DFT results

| compound | symmetry | case | measured | theory | remark | result |
|---|---|---|---|---|---|---|
| LiPNF | R3m, no. 160 | at the lattice parameters of LiAsNF | - | PBE+D3(BJ) | - | effective mass of electrons 0.53 m_0 |
| Y2TaNbO8 | C2 | -2% biaxial strain in the (001) plane | - | DFT-PBE | doubtful | effective mass of electrons 1.59 m_0 |
| hP12-tungsten diboride | P6₃/mmc, no. 194 | -2.4% equibiaxial strain in (101̄0), other strain components zero | unstrained WB2 (P63/mmc): band gap = 0 eV (metallic, no gap) | DFT-r2SCAN | - | calculated bandgap energy 0.0 eV |
| InGaTe₂ | P6̄m2, no. 187 | - | - | PBE+D3(BJ) | - | ΔH_f -0.3 eV atom⁻¹ |
| TaNb₂Ru₉ | Cmmm, no. 65 | - | - | PET-OMat-S (machine-learned potential) | - | bulk modulus 253 GPa |
| K₂PdC₂ | P3̄m1, no. 164 | at the lattice parameters of Rb₂PdC₂ | K2PdC2 (P-3m1): optical gap = 2.55 eV (at the absorption edge's inflection point, at an unstated temperature, by diffuse reflectance, on a powder) | GW (G0W0@PBE) | - | calculated bandgap energy 1.7 eV |
| rutile titanium dioxide | P4₂/mnm, no. 136 | - | smallest direct gap = 3.2 eV (rutile) | PBE0 | - | calculated direct band gap 4.090 eV |
| Cs₂WI₆ | Fm3̄m, no. 225 | - | - | DFT-PBE | - | calculated bandgap energy 0.0 eV |